Computed values

At the HSE06 level, a neutral Si vacancy (next to 4 Si) in Sn3Si5 (space group I-42m) (40-atom cell) shows a calculated HOMO-LUMO energy gap ΔE_HL of 0.000 eV.

According to PBEsol, Be1 S1 Te1 Zn1 (space group #8) has a modulus of rigidity (Hill average) of 35.62 GPa, an isotropic Young's modulus in the Voigt–Reuss–Hill (VRH) scheme of 90.78 GPa, a frequency of the highest optical mode at Γ in the computed cell of 515.7 cm⁻¹, a BeZnTe2–BeZnS2 mixing energy (R3m endmembers as reference) of 60.38 meV/atom, a ν_VRH of 0.274 and a longitudinal wave velocity of the polycrystalline aggregate of 4.923 km/s.

At the r2SCAN level, AuNi3Sn3 (space group Cm) shows a lattice parameter along the a axis of 12.05 angstrom, a b of 4.026 angstrom, a cell length c of 5.244 angstrom, a mass density of 10.03 g cm⁻³, a ⟨d_NN⟩ of 2.570 angstrom and a cell angle beta (conventional cell) of 108.4 degrees.

At the PBEsol level, a neutral B vacancy defect (site 5 of 5) in B5 Ga2 P6 Sb1 (space group #160) (periodic cell with 42 atoms) (remark: doubtful: a label or description may not fit the structure that was computed) shows a density of states within about 0.4 eV of the Fermi energy of 0.119 states/eV per atom.

At the r2SCAN+rVV10 level, a neutral Ti vacancy defect (3-fold site) in N2 Si1 Ti3 (space group #194) (48 atoms per supercell, pure elements as reference) shows a formation enthalpy of 3.1 eV.

According to HISS+SOC, a 2D sheet of Ca2 I6 Pb1 (space group #162) (2-layer slab) has an electron affinity of 3.5 eV.

At the r2SCAN level, In6As5P (space group P31m) shows a mass density of 5.407 g cm⁻³, a ⟨d_NN⟩ of 2.609 angstrom, a lattice parameter along the a axis of 7.424 angstrom, a cell length c of 7.042 angstrom, a mean interatomic distance between phosphorus and its 4 nearest neighbouring atoms of 2.569 angstrom and a mean interatomic distance between arsenic and its 4 nearest neighbouring atoms of 2.643 angstrom.

According to PBEsol, Rh1 Sn4 (space group #125) (remark: without LO-TO splitting) has a top zone-centre optical mode of 177 cm⁻¹.

At the HSE06 level, a Sb dopant on a Pb site in Au2 Pb1 Y2 (space group #136) (1 in every 8 substituted) (remark: doubtful: it includes the strain energy of another functional's geometry) shows a substitution energy of -0.4 eV.

According to r2SCAN, a Sb dopant on a Se site (site 1 of 2) in Cd7 Mg1 Se3 Te5 (space group #8) (1 in every 6 substituted) has a lattice parameter along the a axis of 14.92 angstrom, a b of 8.951 angstrom, a cell length c of 7.856 angstrom, an average of the 4 shortest interatomic distances from the doping site of 2.783 angstrom and a volume change per atom of 1.099 %.

At the r2SCAN level, Cu3 Ni1 Pt2 (100) (space group #12) (3.9 Å thin film) shows a ⟨d_NN⟩ of 2.509 angstrom, a height difference between the highest and lowest nuclei in the film of 2.481 angstrom and a minimum interatomic distance of 2.479 angstrom.

At the PBEsol+SOC level, a Mo dopant on a Nb site in Ba2 La1 Nb1 O6 (space group #148) (1 in every 4 substituted) shows a total spin magnetic moment of the cell of 0.982 μ_B, a largest single-site spin moment (m_max) of 0.666 μ_B and a largest orbital moment magnitude on any atom of 0.030 μ_B.

According to PBEsol, MgLiCuSiSTe3 (space group P1) has a directionally averaged hole effective mass (harmonic mean) of 0.404 m_0, a modulus of rigidity (Hill average) of 16.87 GPa, an isotropic Young's modulus in the Voigt–Reuss–Hill (VRH) scheme of 44.91 GPa, a frequency of the highest optical mode at Γ in the computed cell of 445.3 cm⁻¹, a MgCu2SiSTe3–MgLi2SiSTe3 mixing energy (Cm endmembers as reference) of 1.003 meV/atom and a ν_VRH of 0.331.

At the PBEsol level, a Sn dopant on an Al site (site 2 of 4) in Al8 Mg1 Sr3 (space group #160) (1 in every 32 substituted) (remark: doubtful) shows a density of states within about 0.4 eV of the Fermi energy of 0.541 states/eV per atom.

At the r2SCAN level, Ca6 Pd1 Sb2 (space group #189) shows a formation enthalpy of -0.8 eV per atom.

Measurements on AlPO4 (C2221) find a = 7.103, b = 7.096, c = 7.011 Å (orthorhombic alpha-cristobalite type, C2221 setting, powder XRD, on the paper's own axes) and a density of 2.28 g/cm³ (orthorhombic (pseudotetragonal), calculated from X-ray cell). At the r2SCAN level, α-cristobalite aluminium orthophosphate shows a lattice parameter along the a axis of 7.101 angstrom, a b of 7.112 angstrom, a cell length c of 6.998 angstrom and a mass density of 2.292 g cm⁻³.

At the PBEsol level, a neutral P-on-Ge antisite in Cu2 Ge1 P2 Si1 Zr2 (space group #115) (periodic cell with 32 atoms) shows a density of states within about 0.4 eV of the Fermi energy of 0.232 states/eV per atom.

According to EAM (force field), Co5 Mo1 Ti6 (space group #71) (remark: without LO-TO splitting) has a top zone-centre optical mode of 298 cm⁻¹.

In the lab, SiC (hexagonal, P63mc) shows a mean surface energy of 3 J/m². At the r2SCAN+rVV10 level, the (010) surface of SiC (space group Amm2) (12.6 Å film) shows a surface energy of 2.7 J/m².

According to r2SCAN, Gd1 Mg3 (space group #225) (remark: not the ground state) has a density of states within about 0.4 eV of the Fermi energy of 0.443 states/eV per atom, a spin polarization ratio near the Fermi energy of 5.22 % and a largest single-site spin moment (m_max) of 7.309 μ_B.

At the HSE06 level, Cd1 Hg6 Mg1 S8 (space group #111) shows a calculated widest gap in the density of states around E_F of 1.046 eV and a calculated HOMO-LUMO energy gap ΔE_HL of 1.046 eV.

According to optB88-vdW, Mo2 Ta2 W1 (010) (space group #42) (9.1 Å thin film) has a work function Φ of 4.9 eV.

According to HSE06, Ba2 Zn1 (110) (space group #139) (11.5 Å thin film) has a density of states within about 0.2 eV of the Fermi energy of 0.885 states/eV per atom.

According to PBEsol, the (010) surface of HfW3C4 (space group C2/m) (6.2 Å film) has a work function Φ of 4.3 eV.

At the vdW-DF-cx level, marcasite-type platinum dibismuthide (110) (8.6 Å thin film) (remark: doubtful: it includes the strain energy of another functional's geometry) shows a surface energy of 1.0 J/m².

According to PBEsol, Al1 Ge2 V8 (space group #12) has a mean atomic volume of 13 A^3/atom.

At the HSE12 level, a neutral Ni vacancy in NiAl7 (space group Fm-3m) (64-atom cell) (remark: doubtful) shows a density of states within about 0.4 eV of the Fermi energy of 0.344 states/eV per atom.

According to ωB97X, a Cd dopant on a Sn site in O8 Si1 Sn6 (space group #119) (1 in every 12 substituted) has a calculated widest gap in the density of states around E_F of 6.043 eV and a calculated HOMO-LUMO energy gap ΔE_HL of 6.043 eV.

At the PBEsol+DMFT level, the (001) surface of NiCuTe (space group P4/nmm) (11.5 Å film) shows a largest long-lived d-shell local moment in the paramagnetic state of 0.106 μ_B, a largest instantaneous d-shell moment m_inst of 0.942 μ_B and a ratio of the quasiparticle effective mass to the band mass of 1.306.

At the LDA level, Ga1 Ni1 Ru1 V1 (100) (space group #119) (5.7 Å thin film) (remark: doubtful: it includes the strain energy of another functional's geometry) shows a surface energy of 2.8 J/m².

In experiments on undoped ZnSnO3 (R3c), the band gap is 3.4 eV. According to HSE06, a Nb dopant on a Sn site in LiNbO3-type zinc tin trioxide (space group #161) (doped with 25% niobium) (remark: doubtful: the moment doesn't fit the electron count, so bands are partly filled on this k-mesh) has a calculated widest gap in the density of states around E_F of 3.546 eV, a calculated HOMO-LUMO energy gap ΔE_HL of 0.000 eV, a total spin magnetic moment of the cell of 0.778 μ_B and a largest single-site spin moment (m_max) of 0.578 μ_B.

At the PBEsol level, neutral O at an interstitial site in Ba1 Pt1 Te1 (space group #194) (periodic cell with 24 atoms) (remark: doubtful) shows a total spin magnetic moment of the cell of 0.329 μ_B and a largest single-site spin moment (m_max) of 0.044 μ_B.